First-principles data

Task: estimate the PBEsol result for a two-dimensional crystal of VWSe4 (isotropic in-plane strain of +1%).
Answer: mean nearest-neighbor separation 2.492 Å, geometric thickness (center to center of the outermost atoms) 3.235 Å, min. Se–1NN distance 2.473 Å and longest center-to-vertex distance in the Se coordination polyhedron 2.525 Å

Q: What does r2SCAN give for MgZn2Te3 [P3m1] (-1.6% biaxial strain in the (11-20) plane)?
A: The elastic strain energy is 4.042 meV per atom and the mean in-plane stress σ∥ (positive = tensile) is -1.301 GPa.

Task: estimate the PET-OMat-S (machine-learned potential) result for Ga3PAsSb [P3m1, no. 156] (in the In3PAsSb lattice).
Answer: incompressibility 17 GPa

Q: What does PBE+U give for NiPt2P2O10 [P2_1/c, no. 14]?
A: The maximum local spin moment is 1.780 μB.

Q: What does PBEsol give for Ru5Co [P-3m1]?
A: The electronic DOS in a window of about ±0.4 eV centered on the Fermi energy is 0.936 states/eV per atom, the near-EF spin polarization is -3.76 % and the maximum local spin moment is 1.089 μB.

Q: What does PET-OMat-S (machine-learned potential) give for FePtNi [I4mm]?
A: The heat of formation is -0.11 eV per atom.

Task: estimate the PBE result for CdAl2Te4 [Fd-3m, no. 227].
Answer: C44 30.19 GPa, Poisson's ratio νH in the Hill approximation 0.325, longitudinal wave speed cL in a polycrystal 3.652 km s⁻¹, isotropic aggregate VS 1.859 km s⁻¹ and Debye temperature from elastic constants 199.4 K

Task: estimate the PBEsol result for TiPb2O6 [C222, no. 21] (remark: doubtful).
Answer: me* 1.74 m_0

Q: What does PBEsol give for LaBiRu2O6 [R32] (at 7.5 GPa)?
A: The unit cell dimension a is 5.695 Å, the cell length c is 12.38 Å, the volumetric mass density is 9.256 g/cm³, the mean nearest-neighbor separation is 2.071 Å and the mean bond length between the Ru site and its 6 nearest neighbours is 2.011 Å.

Q: What does PBE give for tricadmium silicate [P4/nmm, no. 129]?
A: The average volume per atom is 13.5 Å3/atom.

Task: estimate the HSE06@PBE result for ferroelectric orthorhombic hafnia (+0.8% equibiaxial strain in (010)).
Answer: calculated direct gap Eg,dir 6.510 eV
In the lab, unstrained HfO2 (phase not stated) shows a smallest direct gap of 5.9 eV.

Q: What does PBE give for TiMo [P4/mmm, no. 123]?
A: The electronic DOS in a window of about ±0.2 eV centered on the Fermi energy is 1.310 states/eV per atom, the mean Fermi velocity ⟨vF⟩ is 3.951 10⁵ m/s, the near-EF spin polarization is -5.50 %, the maximum local spin moment is 0.203 μB, the unscreened plasma energy averaged over polarisation directions is 6.874 eV and the in-plane Drude plasma frequency is 6.987 eV.

Task: estimate the PBE+D3 result for gamma-gallium selenide (-1% equibiaxial strain in (0001)).
Answer: average volume per atom 24.9 Å3/atom
As measured, unstrained GaSe (P63/mmc) has a volume of 24.13 Å³/atom (diffraction).

Q: What does r²SCAN+rVV10 give for LiB [P63/mmc]?
A: The average volume per atom is 10.8 Å3/atom.

Q: What does PBEsol give for PtNiCu6 [P4/mmm, no. 123]?
A: The average volume per atom is 11.6 Å3/atom.

Q: What does PBE give for BaSrCr2O6 [Fm-3m, no. 225] (+3% equibiaxial strain in (001))?
A: The net magnetic moment μ is 0.00 μB/atom.

Q: What does AM05 give for PbSnTe2 [R-3m]?
A: The average volume per atom is 32.5 Å3/atom.

Task: estimate the PBEsol result for HfWO5 [Pmn2_1, no. 31] (under uniaxial strain of -1% in the [100] direction).
Answer: longest center-to-vertex distance in the W coordination polyhedron 2.125 Å and average transverse strain 0.281 %

Task: estimate the SevenNet-0 (machine-learned potential) result for CoNi3Si8 [Pm-3m, no. 221] (+1.6% equibiaxial strain in (110)).
Answer: elastic strain energy 2.615 meV per atom and mean in-plane stress σ∥ (positive = tensile) 2.004 GPa

Q: What does PBEsol give for Hf2SnGeO8 [Immm, no. 71] (under uniaxial strain of +1.2% in the [100] direction)?
A: The static dielectric constant is 19.1.

Q: What does PBEsol give for AgCu2In [F-43m, no. 216] (under 4 GPa)?
A: The average volume per atom is 14.6 Å3/atom.

Q: What does EAM (force field) give for γ-titanium aluminide (remark: without LO-TO splitting)?
A: The highest optical phonon frequency at Γ is 288 cm^-1.

Task: estimate the PBEsol result for magnesium chloride [P4_2/mnm, no. 136].
Answer: calculated E_gap 4.55 eV
Experimentally, MgCl2 (R-3m) has a band gap of 7.5 eV (estimated from Cl K X-ray emission and absorption spectra).

Task: estimate the PBEsol+D3 result for Hg2SSe [P-4m2] (+0.5% biaxial strain in the (001) plane).
Answer: lowest q = 0 optical phonon frequency ν_opt (minus sign if imaginary) 20.13 cm^-1